formula	symmetry	system	lab value	functional	remark	highest-frequency Γ mode without LO–TO splitting [cm⁻¹]
Rh2ZnIn	P4/mmm, tetragonal	lattice parameters set to Rh2ZnAl values	-	PET-MAD-S 1.6 (machine-learned potential)	without LO-TO splitting	259
1T-PdS2	-	lattice parameters set to PdSe2 values	PdS2 (Pbca): highest zone-centre phonon 482 cm⁻¹ (film, 10 nm, polarized Raman)	BEEF-vdW	without LO-TO splitting	287
NaCl-type ScSe	-	(001) biaxial strain, ε = +1%	-	r2SCAN	without LO-TO splitting	243
AuCuZnAl	P4mm	-	-	PET-OMat-S (machine-learned potential)	without LO-TO splitting	280
BaCaSr4In2O2	I4/mmm	+3.38% shear strain between [001] and [100]	-	r2SCAN	without LO-TO splitting	303
Sc2O	P-3m1, trigonal	-	-	r2SCAN	without LO-TO splitting	403
SnGe2O6	Ima2	-	-	rigid-ion Morse (force field)	doubtful: it relaxed to a cell whose proportions differ from the given one's by over 8%; without LO-TO splitting	995
TiPtAg	P4/nmm, tetragonal	-	-	PBEsol	without LO-TO splitting	266